When a w-BN(101̄0) slab (11.0 Å film) is calculated with PBE, the E_vac − E_CBM is 2.59 eV. Experimentally, BN (cubic, F-43m) has an electron affinity of -0.3 eV.

We ran PBE on a (101)-oriented slab of HfO₂ (about 9 Å thick, with S for the outermost O) and found that its E_vac − E_CBM is 4.78 eV.

We ran r2SCAN on a KNa₂SbS₄(001) slab (I4̄2m) (7.8 Å film) and found that its E_vac − E_CBM is 3.64 eV.

We ran LDA on an AuInTe₂(112̄0) slab (P3m1) (4.5 Å film) and found that its E_vac − E_CBM is 3.88 eV.

When the (110) surface of MgO (Fm-3m) (15.0 Å film) is calculated with MS2, the E_vac − E_CBM is 2.44 eV. Measurements on MgO (Fm-3m) find an electron affinity of 1 eV.

We ran LDA on a free-standing 2D crystal of ordered MoS₁.₅Te₀.₅ (Cm) (2 layers) and found that its E_vac − E_CBM is 4.25 eV.

When the (010) surface of ScInN2 (C2/m) (6.5 Å film) is calculated with r2SCAN, the E_vac − E_CBM is 3.89 eV.

We ran PBE+D3 on an α-quartz-type BeF₂(0001) slab (5.3 Å film) and found that its E_vac − E_CBM is 2.26 eV.

When a free-standing 2D crystal of AsI₃ (P3̄1m) (2 layers) is calculated with HSE06+D3(BJ), the E_vac − E_CBM is 3.90 eV.

When a zincblende GaP(110) slab (F4̄3m) (7.8 Å film) is calculated with PBEsol, the E_vac − E_CBM is 4.24 eV. Measurements on it find an electron affinity of 3.74 eV ((110) face, photoemission ionisation energy less the band gap).

We ran PBEsol on a (100)-oriented slab of LaGaO₃ (about 8 Å thick, with Se for the outermost O) and found that its E_vac − E_CBM is 4.75 eV.

We ran vdW-DF on an ordered Mg₀.₂Cd₀.₈Se₀.₄Te₀.₆(100) slab (I4̄m2) (6.7 Å film) and found that its E_vac − E_CBM is 3.63 eV.